formula & space group & system & method & result & measured \\
\hline
AlCu2Co & Immm, orthorhombic & -0.75% biaxial strain in the (001) plane & GGA-PBEsol & atomic volume 11.4 Å^3/atom & - \\
SnHfSr2O6 & I4/m, tetragonal & -3% biaxial strain in the (001) plane & MACE-MPA-0 (machine-learned potential) & atomic volume 13.2 Å^3/atom & - \\
Cd3F2Br2Cl2 & Fmmm, orthorhombic & - & WC & calculated band gap E_g 2.13 eV & - \\
AlGaO3 & Cm, monoclinic & +1.5% uniaxial strain along [100] & SevenNet-l3i5 (machine-learned potential) & strain energy 1.133 meV/atom; σ_uniaxial (tensile > 0) 2.368 GPa & - \\
M'-yttrium tantalate & - & started as Pc & GGA-PBEsol & heat of formation -3.37 eV/atom & formation enthalpy = -2067 kJ/mol (M' monoclinic, powder, 298 K, oxide melt solution calorimetry with literature oxide enthalpies) \\
InCu2BiO4 & P2/m, monoclinic & - & MACE-MPA-0 (machine-learned potential) & compression modulus 96 GPa & - \\
SnGa2Cd3O8 & Cm, monoclinic & +1% biaxial strain in the (100) plane & MACE-MPA-0 (machine-learned potential) & strain energy 1.502 meV/atom; mean biaxial stress (tension positive) 1.767 GPa & - \\
antimony(III) oxide & Fd-3m, cubic & - & rev-vdW-DF2 & m_e* 0.56 m0 & - \\